Computed values

According to GGA-PBEsol, In2Al2N3Sb (Pm, monoclinic) ((100) biaxial strain, ε = +1.5%) has a lowest optical phonon at the zone centre (negative if imaginary) of 65.30 cm⁻¹.
According to HSE, In3B4P4As3 (R3m) has a calculated band gap of 0.0 eV.
According to r²SCAN, Al2SnS (I-42d) has a density of 3.428 g/cm³, a mean distance to the nearest neighbour of 2.484 Å, a lattice constant a of 5.801 Å, a lattice constant c of 11.79 Å and a mean distance from the S site to its 4 nearest neighbours of 2.439 Å.
At the HISS+SOC level, Cd3In2GaP3Se3 (Cm, monoclinic) (under 3 GPa pressure) shows a calculated band gap of 2.0 eV.
At the GGA-PBEsol level, LaCu2GeSi (I4mm) shows a density of states within about 0.2 eV of the Fermi level of 0.283 states/eV per atom, a shear modulus (Hill average) of 66.33 GPa, a Young's modulus (Hill average) of 166.4 GPa, an elastic constant C11 of 201.1 GPa, an elastic constant C12 of 50.76 GPa and an elastic constant C13 of 85.17 GPa.
According to r²SCAN, Ga2Al2N3As (P3m1, trigonal) (under 10 GPa pressure) has a change in volume of -6.161 %.
At the GGA-PBEsol level, BaCaAg2Sn2 (Imm2, orthorhombic) shows a lowest optical phonon at the zone centre (negative if imaginary) of 45.81 cm⁻¹.
According to r²SCAN, AlGaP2O8 (Cm, monoclinic) has a lowest optical phonon at the zone centre (negative if imaginary) of -233.4 cm⁻¹, a mean electronic relative permittivity of 2.867 and a long-wavelength refractive index (mean over directions) of 1.693.
According to Stillinger-Weber (force field), Cd2Hg4Te3SSe2 (P1, triclinic) has a bulk modulus of 48 GPa.
At the DD-r²SCANH level, MgTiTeO6 (P312, trigonal) shows a calculated band gap of 5.1 eV.
According to HSE12, Pt2CuZn (Pmm2) has a density of states within about 0.2 eV of the Fermi level of 0.255 states/eV per atom and a mean Fermi velocity of 10.16 10⁵ m/s.
According to GGA-PBEsol, AlN (R3m, rhombohedral) has a volume of 10 Å³/atom. In the lab, AlN (P63mc) shows a volume of 10.43 Å³/atom (diffraction).
At the optB88-vdW level, Cs2Rb2OIBr (I4mm, tetragonal) shows a formation energy of -1.9 eV/atom.
At the SCAN level, KF (Fm-3m) (-1.6% biaxial strain in the (111) plane) shows a volume of 18 Å³/atom. In experiments on unstrained KF (Fm-3m), the volume is 19.11 Å³/atom (diffraction).
At the LDA+U level, Ag3UO4 (I4/mmm, tetragonal) (remark: doubtful) shows a calculated band gap of 0.0 eV.
According to GGA-PBEsol, AgHg2AlSe2S2 (Cm, monoclinic) has a lowest optical phonon at the zone centre (negative if imaginary) of 20.77 cm⁻¹.